crystal  space group  system  method  remark  result  experiment
rhombohedral LiIr₂AgO₆  #146  -  LAK  -  density of states within about 0.2 eV of the Fermi level 0.619 states/eV per atom  -
rhombohedral Be₂Zn₃Se₃Te₂  #160  -  evGW@r²SCAN  -  calculated smallest direct gap 2.488 eV  -
monoclinic GeSi₅  #13  -  OFR2  doubtful: it includes the strain energy of another functional's geometry  formation energy 0.01 eV per atom  -
orthorhombic Sc₃RhCu₂Ge₃  #38  -  SevenNet-l3i5 (machine-learned potential)  -  shear modulus (Hill average) 41.34 GPa; Young's modulus (Hill average) 110.9 GPa; Poisson's ratio (Hill average) 0.341; longitudinal speed of sound in a polycrystal 5.141 km/s; transverse speed of sound in a polycrystal 2.524 km/s; elastic Debye temperature 331.0 K  -
β-Li3TaO4  C2/c  +1% uniaxial strain along [001]  DFT-HSE06  -  calculated smallest direct gap 6.300 eV; energy relative to the unstrained cell 0.383 meV/atom; uniaxial stress, positive in tension 1.503 GPa  unstrained Li3TaO4 (C2/c): smallest direct gap 4.85 eV (diffuse reflectance)
trigonal Pb₂Si₅C  #156  with the lattice vectors of Sn₂Si₅C  DFT-HSE06  -  calculated band gap 0.00 eV  -
Ga2S2Te  I41md  -3% biaxial strain in the (110) plane, other dimensions held  SevenNet-0 (machine-learned potential)  -  energy relative to the unstrained cell 7.570 meV/atom; mean in-plane stress, positive in tension -1.604 GPa  -
rhombohedral Li₂ReS₃  #167  -  DFT-PBEsol  -  density of states within about 0.4 eV of the Fermi level 0.466 states/eV per atom  -
tetragonal SrAuAl₂Ge  #107  -  LAK  -  density of states within about 0.2 eV of the Fermi level 0.231 states/eV per atom  -
triclinic Nb₂MoWS₆Se₂  #1  biaxial ε_∥ = -3%, (001) plane  HSE06+D3(BJ)  doubtful: the cells may differ in a second way, such as a distortion that only some of them made, so their differences needn't come from the stated change  density of states within about 0.4 eV of the Fermi level 0.308 states/eV per atom  -
cubic MnRu₂Li  #225  -  PBEsol+SOC  not the ground state  density of states within about 0.2 eV of the Fermi level 1.159 states/eV per atom; largest spin moment on one atom 0.793 μB; largest orbital moment on one atom, in size 0.028 μB  -
orthorhombic Fe₃Pd₃Mn₂  #47  -  DFT-PBEsol  not the ground state  magnetic moment 2.06 μB per atom  -